compound, space group, system, functional, bulk modulus [GPa], lab value
SrPtCuZn, R3m, -, PET-OMAD-S (machine-learned potential), 63, -
Y6InBiCO, F-43m, -, GGA-PBEsol, 85, -
α-SnS, -, at 4.5 GPa, PET-OMAD-S (machine-learned potential), 66, SnS (Pnma): bulk modulus 36.6 GPa (synchrotron powder XRD under pressure)
Zr3Pt, Pm-3n, -, SevenNet-0 (machine-learned potential), 122, -